Computed values

1. zinc-blende ZnO: GGA-PBE formation energy -1.4 eV/atom [measured: ZnO (wurtzite, P63mc): formation enthalpy -350.5 kJ/mol, or -1.816 eV/atom (298.15 K)]
2. hafnium titanium oxide HfTiO4 [Pc, No. 7]: GGA-PBEsol formation energy -3.4 eV/atom [measured: HfTiO4 (orthorhombic alpha-PbO2 type, disordered, Pbcn): formation enthalpy -2034 kJ/mol (powder, 298 K, oxide-melt solution calorimetry with tabulated oxide enthalpies)]
3. Hf3Mo3CN5 [P3m1]: GGA-PBEsol (remark: doubtful: it includes the strain energy of another functional's geometry) formation energy -1.0 eV/atom
4. MgCdAlGa3O8 [R3m]: GGA-PBEsol formation energy -2.2 eV/atom
5. fluorite-type CoSi2 [Fm-3m, No. 225]: GGA-PBEsol formation energy -0.6 eV/atom [measured: formation enthalpy -24.6 kcal/mol (298 K)]
6. platinum tungsten oxide PtWO4 [P2/c, No. 13]: GGA-PBEsol (remark: doubtful: it includes the strain energy of another functional's geometry) formation energy -1.3 eV/atom
7. Mg2Zn2TeSe3 [R3m, No. 160]: GGA-PBEsol formation energy -0.8 eV/atom
8. intermetallic AgInBi2 [Immm, No. 71]: SCAN (remark: doubtful: it includes the strain energy of another functional's geometry) formation energy 0.2 eV/atom